DFT results

Experiment gives HoMo6S8 (R-3) a volume of 17.87 Å³/atom (diffraction). At the GGA-PBE level, HoMo6S8 [R-3] shows an atomic volume of 18.2 Å³/atom. At the r²SCAN level, ZrCo3BeB [P6/mmm, #191] shows a theoretical electronic band gap of 0.00 eV. At the r2SCAN+U level, Mg2NiCo2O5 [Immm] shows a formation enthalpy of -1.97 eV atom⁻¹. At the r²SCAN level, Lu2CuPS2 [C2/m, #12] shows a theoretical electronic band gap of 0.08 eV. At the r2SCAN+U level, AgNiF6 [P-1, #2] shows an atomic volume of 12.3 Å³/atom. According to r2SCAN+U, LiCrGeO4 [P4122, #91] has an atomic volume of 9.9 Å³/atom. Experiment gives CsCoO2 (Cmce) a Néel temperature of 423.7 K (by muon-spin relaxation). At the r2SCAN+U fit to orders, Monte Carlo level, β-CsCoO2 (transition: Néel) shows a T_N (fit to magnetic configurations) of 302 K. At the r²SCAN level, Gd2Ta3N5 [P63/mmc] shows a total magnetic moment per atom of 1.40 Bohr magnetons per atom. According to GGA-PBE, CeNi3In2 [P6/mmm, #191] has a formation enthalpy of -0.25 eV atom⁻¹. According to r2SCAN+rVV10, WMo2S5 [Cm, #8] has a ρ of 5.75 g/cm^3, an energy relative to competing phases of 206 meV/atom and an E_coh of 5.18 eV atom⁻¹. At the r²SCAN level, NiGaSiH [I4/mmm, #139] shows a formation enthalpy of 0.02 eV atom⁻¹. At the r2SCAN+U+rVV10 level, MgCrSi2O6 [C2/c] shows a largest atom-resolved magnetic moment of 3.15 Bohr magnetons, a magnetisation μ0M of 0.00 T and a ferromagnetic stabilization energy relative to the lowest competing magnetic order of -3 meV per magnetic atom. As measured, Fe3C (Pnma) has a volume of 9.67 Å³/atom (120 K, diffraction). According to r²SCAN, cementite (Fe3C) [Pnma] has an atomic volume of 9.7 Å³/atom. At the GGA-PBEsol level, LiAl(CN2)2 [Pnnm, #58] shows a ρ of 2.41 g/cm^3. When ZnSiP2 (I-42d) is measured, the formation enthalpy is -123.9 kJ/mol, or -0.321 eV/atom. According to LAK, chalcopyrite-type ZnSiP2 has a formation enthalpy of -0.44 eV atom⁻¹. According to GGA-PBE, YbNi3Si2 [P6/mmm, #191] has a total magnetic moment per atom of 0.00 Bohr magnetons per atom. At the r²SCAN level, LuCuS2 [P3m1] shows a theoretical electronic band gap of 1.62 eV. According to r²SCAN, Sc2TiRh5Al2 [R-3m, #166] has a ρ of 7.92 g/cm^3, an energy relative to competing phases of 16 meV/atom, an E_coh of 5.81 eV atom⁻¹ and a DOS at EF of 0.44 per eV per atom. According to r²SCAN, Cs2Ga2GeSb4 [Ibam, #72] has an atomic volume of 36.3 Å³/atom. At the r2SCAN+rVV10 level, Tl2AgCuTe2 [P21/m] shows a ρ of 8.95 g/cm^3, an energy relative to competing phases of 25 meV/atom and an E_coh of 3.04 eV atom⁻¹. At the r2SCAN+rVV10 level, RbZn3Sb3 [Pm-3n] shows an atomic volume of 29.4 Å³/atom. At the r²SCAN level, RaPt2 [Fd-3m, #227] shows an atomic volume of 22.3 Å³/atom. At the r2SCAN+U level, Mn3Ti3O8 [C2/m, #12] (remark: the magnetic order is undecided) shows a total magnetic moment per atom of 0.21 Bohr magnetons per atom. Experimentally, TiCl3 (phase not stated) has a formation enthalpy of -172.3 kcal/mol (298 K, reduction equilibria). According to GGA-PBE, TiCl3 [P63/mcm, #193] has a formation enthalpy of -1.68 eV atom⁻¹.